First-principles data

Within hybrid DFT (HSE06), Cl_Br (next to 3 Mn) in a sheet of PbMn₂Br₆ (1-in-18 replacement) is found to have a computed width of the largest electronic gap close to E_F of 4.386 eV, a computed HOMO-LUMO gap of 4.386 eV, a total spin moment per cell of 30 Bohr magnetons and a max. atomic spin moment m_s of 4.581 Bohr magnetons.

2H-WS2 (P63/mmc) was studied in DD-RSH-CAM, where its computed width of the largest electronic gap close to E_F equals 1.584 eV and its computed HOMO-LUMO gap equals 1.584 eV. Experiment gives it a band gap of 1.4 eV (bulk, indirect).

ZrTiSnS₆ (P3m1) was studied in r²SCAN+D3(BJ), where its computed width of the largest electronic gap close to E_F equals 0.693 eV and its computed HOMO-LUMO gap equals 0.693 eV.

Na substituting for Ba (site 2 of 2) in Ba2HfSe4 (P21/m) (12.5% Na) was studied in hybrid DFT (HSE06), where its computed width of the largest electronic gap close to E_F equals 2.791 eV and its computed HOMO-LUMO gap equals 0.000 eV.

Neutral V_O (site 1 of 3) in tin sesquioxide (C2/m) (30-atom simulation cell) was studied in DD-RSH-CAM, where its computed width of the largest electronic gap close to E_F equals 1.741 eV and its computed HOMO-LUMO gap equals 1.741 eV.

Neutral V_P in Na₃MgHP₂O₈ (P1̄) (45-atom simulation cell) was studied in DD-r²SCANH (remark: doubtful), where its computed width of the largest electronic gap close to E_F equals 7.167 eV.

Within DFT (r2SCAN), Co substituting for Si in Mg2SiO4 (P-3m1) (1 in 6) is found to have a computed width of the largest electronic gap close to E_F of 2.730 eV and a computed HOMO-LUMO gap of 1.593 eV. Experiment gives undoped Mg2SiO4 (forsterite, Pnma) a band gap of 8.4 eV (single crystal).

Within hybrid DFT (HSE06), neutral Cuᵢ in KH₃Cu₂S₂O₁₀ (C2/m) (36-atom simulation cell) is found to have a computed width of the largest electronic gap close to E_F of 2.119 eV, a computed HOMO-LUMO gap of 0.355 eV, a total spin moment per cell of 3 Bohr magnetons and a max. atomic spin moment m_s of 0.780 Bohr magnetons.

Ta substituting for Al in WAlO4 (C2/m) (25% Ta) was studied in TASK, where its computed width of the largest electronic gap close to E_F equals 1.152 eV and its computed HOMO-LUMO gap equals 0.000 eV.

Within hybrid DFT (HSE06), Cr substituting for Ti in ramsdellite TiO2 (Pnma) (1 in 8) is found to have a computed width of the largest electronic gap close to E_F of 2.600 eV, a computed HOMO-LUMO gap of 2.600 eV, a total spin moment per cell of 2 Bohr magnetons and a max. atomic spin moment m_s of 1.774 Bohr magnetons. In the lab, undoped TiO2 (phase not stated) shows a band gap of 3.2 eV.

Within HSEsol, Cd substituting for Tl in TlSbP2S6 (P21) (1 in 4) is found to have a computed width of the largest electronic gap close to E_F of 1.372 eV, a computed HOMO-LUMO gap of 1.372 eV, a total spin moment per cell of 1 Bohr magnetons and a max. atomic spin moment m_s of 0.333 Bohr magnetons. In experiments on undoped TlSbP2S6 (P21), the band gap is 2.34 eV (powder, diffuse reflectance).

Within r²SCANh, Na₈Ca₄Ge₄ICl₂₃ (P1) is found to have a computed width of the largest electronic gap close to E_F of 4.697 eV and a computed HOMO-LUMO gap of 4.697 eV.

A neutral Se vacancy (next to 1 Hg and 3 Zn) in Hg2Zn5Se2Te5 (P1) (28-atom cell) was studied in DFT (r2SCAN) (remark: doubtful: a label or description may not fit the structure that was computed), where its computed width of the largest electronic gap close to E_F equals 1.049 eV and its computed HOMO-LUMO gap equals 1.049 eV.

Mo_Ga (site 2 of 2) in CaGa₄O₇ (C2/c) (1-in-16 replacement) was studied in LC-ωPBE (remark: doubtful), where its computed width of the largest electronic gap close to E_F equals 6.614 eV.

Within DD-r²SCANH, CaB₂SiO₆ (R3̄) is found to have a computed width of the largest electronic gap close to E_F of 9.768 eV and a computed HOMO-LUMO gap of 9.768 eV.

Pd substituting for Cu in CaCu2SiS4 (I-42m) (1 in 8) was studied in DD-r²SCANH (remark: doubtful), where its computed width of the largest electronic gap close to E_F equals 1.472 eV.

Mg3BN3 (P63/mmc) was studied in B3LYP, where its computed width of the largest electronic gap close to E_F equals 3.117 eV and its computed HOMO-LUMO gap equals 3.117 eV.

Within DFT (r2SCAN), As_N in Ag₃NO₃Se (R3c) (1-in-4 replacement) is found to have a computed width of the largest electronic gap close to E_F of 0.826 eV and a computed HOMO-LUMO gap of 0.826 eV.

Ba₃Sn₂O₇ (Cmmm) was studied in hybrid DFT (HSE06), where its computed width of the largest electronic gap close to E_F equals 3.468 eV and its computed HOMO-LUMO gap equals 3.468 eV.

Within DFT (PBEsol), CuAlSSe (Cc) is found to have a computed width of the largest electronic gap close to E_F of 1.317 eV and a computed HOMO-LUMO gap of 1.317 eV.

Ga6AlAs6Sb (R3m) was studied in hybrid DFT (HSE06), where its computed width of the largest electronic gap close to E_F equals 0.520 eV and its computed HOMO-LUMO gap equals 0.520 eV.

Within hybrid DFT (HSE06), Na₃Ca₃AlSb₄ (P6₃mc) is found to have a computed width of the largest electronic gap close to E_F of 1.028 eV and a computed HOMO-LUMO gap of 1.028 eV.

Within DFT-LDA, Rb substituting for K in K2Ag2GeSe4 (Fddd) (1 in 8) is found to have a computed width of the largest electronic gap close to E_F of 1.093 eV and a computed HOMO-LUMO gap of 1.093 eV. Experiment gives undoped K2Ag2GeSe4 (orthorhombic) a band gap of 2.0 eV.

A neutral O vacancy (4-fold site) in Na2Li2HfO4 (C2/m) (27-atom cell) was studied in vdW-DF-cx, where its computed width of the largest electronic gap close to E_F equals 2.534 eV and its computed HOMO-LUMO gap equals 0.781 eV.

A neutral O vacancy (site 2 of 4) in NaScAs2O7 (C2) (33-atom cell) was studied in DFT (PBEsol), where its computed width of the largest electronic gap close to E_F equals 3.207 eV and its computed HOMO-LUMO gap equals 3.207 eV.

CdHgSSe (Cm) was studied in hybrid DFT (HSE06), where its computed width of the largest electronic gap close to E_F equals 0.766 eV and its computed HOMO-LUMO gap equals 0.766 eV.

Within DFT (PBEsol), rhombohedral perovskite BiAlO₃ is found to have a computed width of the largest electronic gap close to E_F of 2.815 eV and a computed HOMO-LUMO gap of 2.815 eV.

Within OFR2, neutral V_Mn in Fr₂MnCl₄ (I4/mmm) (28-atom simulation cell) is found to have a computed width of the largest electronic gap close to E_F of 1.015 eV and a computed HOMO-LUMO gap of 0.301 eV.

Within r²SCAN0, SrLaAgS₂Te (Cmcm) is found to have a computed width of the largest electronic gap close to E_F of 2.872 eV and a computed HOMO-LUMO gap of 2.872 eV.

Within DD-r²SCANH, S_Br (site 2 of 2) in Cs₄HClBr₂ (P2/m) (1-in-8 replacement) (remark: doubtful) is found to have a computed width of the largest electronic gap close to E_F of 3.409 eV.

P_Pb (site 1 of 2) in lead(II,IV) oxide (Pbam) (1-in-12 replacement) was studied in hybrid DFT (HSE06) (remark: doubtful: the run may have ended in a false, metastable or unconverged electronic or spin state), where its computed width of the largest electronic gap close to E_F equals 0.392 eV, its computed HOMO-LUMO gap equals 0.000 eV, its total spin moment per cell equals 0.000 Bohr magnetons and its max. atomic spin moment m_s equals 0.000 Bohr magnetons. In the lab, undoped Pb3O4 (red lead, P42/mbc) shows a band gap of 2.14 eV.

Within B3PW91, RhCo3Sb12 (R-3) is found to have a computed width of the largest electronic gap close to E_F of 0.629 eV and a computed HOMO-LUMO gap of 0.629 eV.